## Hg2TeS (P4/mmm)
r2SCAN results
atomic volume: 25 Å³/atom

## SrMg₄Ti (P6̄m2)
SevenNet-l3i5 (machine-learned potential) results
atomic volume: 27 Å³/atom

## AgSrLaTeO6 (F-43m)
MACE-MPA-0 (machine-learned potential) results
atomic volume: 15 Å³/atom

## HfNiSi (F4̄3m), +2.25% uniaxial strain parallel to [001]
PBEsol results
atomic volume: 16 Å³/atom

## K2NiF4-type distrontium ruthenate
PBEsol results
atomic volume: 13 Å³/atom
experiment: volume 13.55 Å³/atom (100 K, diffraction)

## CdGeCO (P3m1)
r2SCAN results
atomic volume: 15 Å³/atom

## AlCu (P6̄m2)
PBE results
atomic volume: 14 Å³/atom
experiment: AlCu (C2/m): volume 14.03 Å³/atom (diffraction)

## BaTeF₆ (Fdd2), -2% uniaxial strain parallel to [010]
PET-OMat-S (machine-learned potential) results
atomic volume: 17 Å³/atom
experiment: unstrained BaTeF6 (Fdd2): volume 16.11 Å³/atom (diffraction)